crystal & space group & system & theory & electron affinity [eV] & observed \\
\hline
zinc blende Sn₀.₅Ge₀.₅ & - & (110) surface plane, slab thickness 11.0 Å, H-passivated & GGA-PBE & 4.15 & - \\
CaHgF₄ & Cmmm & (100) surface plane, d_slab = 10.9 Å & rSCAN & 5.98 & - \\
ordered Sc₀.₅Al₀.₅N & P3m1 & (112̄0) surface plane, d_slab = 5.0 Å & GGA-PBE & 2.57 & - \\
zinc blende CdS & F4̄3m & (110) surface plane, d_slab = 8.4 Å & PBE+D3(BJ) & 4.38 & CdS (P63mc): electron affinity = 4.8 eV (single crystal, photoemission) \\